DFT results

Hf9Mg4Li2N14 in P-3m1, #164; a learned potential, at 300 K with vibrations, on a structure that the potential relaxed and DFT didn't; mean atomic volume at T = 300 K from a machine-learned force field with lattice vibrations: 11.18 Å3/atom
BiIn2Na in Fm-3m, #225; r2SCAN; mean atomic volume: 29.1 Å3/atom
RbPt2S3 in R-3m; HSE06; calculated bandgap: 2.17 eV
LuHf2Rh2Sb3 in Imm2; r2SCAN; mass density: 10.17 g/cm3; energy relative to competing phases: 133 meV atom⁻¹; atomisation energy per atom: 5.41 eV/atom
Hg2TiTe4 in I-4; HSE06 with spin-orbit coupling; calculated bandgap: 0.66 eV
Rh3Pb2Se2 in R-3m; PBEsol; clean-limit coherence length: 682 nm; twice the first moment of the Eliashberg function α²F(ω): 98 meV²; London penetration depth λL in the clean limit: 84 nm; ω_log: 10.8 meV
Ac2H in R3m, #160; r2SCAN+rVV10; mean atomic volume: 33.0 Å3/atom
RbI2Cl in R3m, #160; r2SCAN+rVV10; mass density: 4.05 g/cm3; atomisation energy per atom: 2.32 eV/atom
InBP2O8 in I-4, #82; r2SCAN; magnetic moment: 0.00 μB per atom
cadmium cyanamide in R-3m, #166; HSE06; mean atomic volume: 13.3 Å3/atom [experiment: volume 13.10 Å³/atom (diffraction)]
Cd2CaP2 in P-3m1, #164; r2SCAN; max(⟨me*⟩, ⟨mh*⟩): 0.48 m_e
LiKO in P4/nmm, #129; HSE06; mean atomic volume: 13.2 Å3/atom
CdNaKO2 in C2/c, #15; r2SCAN; mean atomic volume: 17.1 Å3/atom
lead(II) molybdate in I4_1/amd, #141; an optimally tuned hybrid (PBE-based); tuned fraction of short-range exact exchange: 21.3 %; Wannier function spread (tuning orbital): 1.13 Å²
Sc2CaS4 in Cmcm, #63; r2SCAN+rVV10; mass density: 2.98 g/cm3; energy relative to competing phases: 10 meV atom⁻¹; atomisation energy per atom: 5.57 eV/atom
ScYAs2 in P4/mmm, #123; r2SCAN; enthalpy of formation: -1.66 eV/atom